At the MACE-MPA-0 (machine-learned potential) level, Zn2SSe (space group P3m1) (remark: without LO-TO splitting) shows a top zone-centre optical mode of 276 1/cm.
According to PBE, ordered Hg₀.₅Mg₀.₅S (space group #156) (remark: without LO-TO splitting) has a top zone-centre optical mode of 311 1/cm.
At the PBEsol level, Al3NPAs (space group P3m1) (on the lattice of Ga3NPAs) shows an average nearest-neighbour interatomic distance of 2.159 Å and an average Al-site bond length (first coordination sphere) of 2.241 Å.
At the PBEsol level, ordered In₀.₂₅Ga₀.₂₅Al₀.₅Sb (space group #1) (Cm order with 46% unlike pairs) shows a cell length a of 4.409 Å, a unit-cell parameter b of 7.626 Å, a length of lattice vector c of 7.657 Å, a ρ_calc of 4.961 g/cm³ and an average nearest-neighbour interatomic distance of 2.672 Å.
At the PBE+D3 level, SrHg (space group #221) shows a theoretical bandgap energy of 0.0 eV.
According to LDA, Y3AlN4 (space group P3m1) has an average electron effective mass of 0.33 mₑ.
According to CHGNet 0.3.0+D3(BJ) (machine-learned potential), ordered AlSe₀.₅S₀.₅ (space group #164) has a G_VRH of 16.79 GPa, a Young's modulus E in the Hill approximation of 45.66 GPa, an elastic stiffness constant C11 of 92.73 GPa, an elastic stiffness constant C12 of 54.00 GPa, an elastic stiffness constant C13 of 28.33 GPa and an elastic stiffness constant C33 of 86.51 GPa.
According to PBE+D3(BJ), LuGaSn (space group #74) has a mean atomic volume of 23 Å3/atom.
According to PBEsol, BaMnSb₂ (space group #139) (+2.4% biaxial strain in the (001) plane) (remark: not the ground state) has a theoretical bandgap energy of 0.0 eV.
At the PET-OMat-S (machine-learned potential) level, monoclinic WO3 (space group P21/c) (+3% biaxial strain in the (001) plane) shows a mean atomic volume of 15 Å3/atom. In the lab, unstrained WO3 (P21/c) shows a volume of 13.24 Å³/atom (diffraction).
At the HSE06 level, InSbTe3 (space group Cm) (at 0.5 GPa) shows a theoretical bandgap energy of 0.4 eV.
At the MACE-MPA-0 (machine-learned potential) level, ZrNiSi2 (space group Pmn21) shows a lowest optical-branch frequency at the BZ center (negative for an imaginary mode) of 109.2 1/cm.
According to PBE+D3(BJ), HfZr2S5Se (space group P3m1) (+2.25% shear strain between [1-100] and [11-20]) has a strain energy per atom of 1.936 meV per atom and a σ_shear of 1.238 GPa.
At the PBE level, PdO2 (space group P42/mnm) (at 8 GPa) shows a cell length a of 4.514 Å, a length of lattice vector c of 3.182 Å, a ρ_calc of 7.090 g/cm³, an average nearest-neighbour interatomic distance of 1.971 Å, a shortest bond length from O to its first coordination sphere of 1.971 Å and a longest O–neighbour distance in the first coordination sphere of 2.006 Å. Experiment gives PdO2 (P42/mnm) at ambient pressure a = 4.483, c = 3.101 Å (powder). Experiment gives PdO2 (rutile, P42/mnm) at ambient pressure a density of 7.44 g/cm³ (powder, pycnometric).
At the PBEsol level, LaYO₃ (space group #164) (+1% biaxial strain in the (10-10) plane) shows a mean atomic volume of 15 Å3/atom.
At the LDA level, Sc₂BN₃ (space group #164) shows a near-Fermi-level density of states (DOS, window half-width ≈ 0.2 eV) of 0.016 states/eV per atom.